Calculated properties

When LuIr2Ga [Cmcm] is calculated with DFT-r2SCAN, the bulk elastic modulus is 165 GPa. In experiments on CdZnSe2 (alloy, F-43m), the band gap is 2.1 eV (experimental value quoted from Adachi's 2009 compilation). When CdZnSe2 [I-42d] is calculated with r2SCAN+rVV10, the calculated min. direct gap is 1.36 eV. We ran r2SCAN+U fit to orders, mean field on O6RuV2 [No. 136] (transition: Curie) and found that its Curie temperature TC in the mean-field approximation (energy-mapping method) is 155 K. When K2PbCl6 [Fm-3m] is calculated with DFT-r2SCAN, the r2SCAN high-frequency relative permittivity is 3.01. When Au3CsS2 [No. 194] is calculated with HSEsol, the enthalpy of formation is -0.5 eV atom⁻¹. When BeMgN3V [No. 9] is calculated with DFT-r2SCAN, the theoretical density is 3.39 g/cc and the E_coh per atom is 5.15 eV atom⁻¹. We ran r2SCAN+rVV10 on AlRbS2 [No. 70] and found that its cell volume per atom is 28 A^3/atom. When BaCl4Cr [No. 140] is calculated with r2SCAN+rVV10, the net magnetization is 0.0 Bohr magnetons per atom. In the lab, NPr (Fm-3m) shows a volume of 16.93 Å³/atom (diffraction). We ran DFT-PBE on NPr [No. 186] and found that its cell volume per atom is 21 A^3/atom. We ran DFT-r2SCAN on Al3Mn2 [No. 213] and found that its net magnetization is 0.0 Bohr magnetons per atom. When HfO6Sn2 [No. 58] is calculated with DFT-r2SCAN, the theoretical density is 7.70 g/cc, the ΔE vs. competing phases is 17 meV atom⁻¹ and the E_coh per atom is 5.82 eV atom⁻¹. When Li2N2Zr [No. 164] is calculated with an optimally tuned hybrid (PBE-based, with a spin-orbit correction), the excess of the minimum direct energy gap over Eg as predicted by the optimally tuned hybrid is 0.75 eV. We ran r2SCAN+rVV10 on Ba2NaO6Os [No. 225] and found that its enthalpy of formation is -2.3 eV atom⁻¹. When CrGaSe3 [No. 160] is calculated with r2SCAN+rVV10 fit to orders, the magnon bandwidth from energy mapping is 88 meV and the paramagnetic Curie temperature θp by total-energy mapping of magnetic orders is 345 K. We ran DFT-r2SCAN on V3O7 [C2/m] (remark: the magnetic order is undecided) and found that its net magnetization is 0.1 Bohr magnetons per atom. When Mg2MnH7 [Fmm2] is calculated with DFT-r2SCAN, the net magnetization is 0.0 Bohr magnetons per atom.